| Compound | Symmetry | Method | Remark | Volume [Å³/atom] | measured |
|---|---|---|---|---|---|
| delta-WN | P-6m2 | MACE-MPA-0 (machine-learned potential) | - | 10 | volume 10.23 Å³/atom (diffraction) |
| Cs4Au7Sn2 | #166 | PET-OMat-S (machine-learned potential) | - | 33 | volume 30.41 Å³/atom (diffraction) |
| GaBAs2 | P3m1 | MACE-MPA-0 (machine-learned potential) | - | 19 | - |
| Lu2LaYB16 | #6 | MACE-MPA-0 (machine-learned potential) | - | 10 | - |
| AlB3P4 | #215 | PET-OMAD-S+D3(BJ) (machine-learned potential) | - | 13 | - |
| Zn2SnGeN4 | Pc | PBE | - | 13 | - |
| Cu | Fm-3m | PBEsol | - | 11 | volume 11.50 Å³/atom (diffraction) |
| CdAlInTe4 | I-4 | PBE | - | 35 | - |
| VSe2 | #164 | PBE+D3(BJ) | not the ground state | 19 | - |
| Ga2Al3As4Sb | R3m | PBE | - | 25 | - |
| Al3AsP2O12 | #5 | PBE | - | 14 | - |
| InGa3N4 | P-43m | PET-MAD-S 1.6 (machine-learned potential) | - | 12 | - |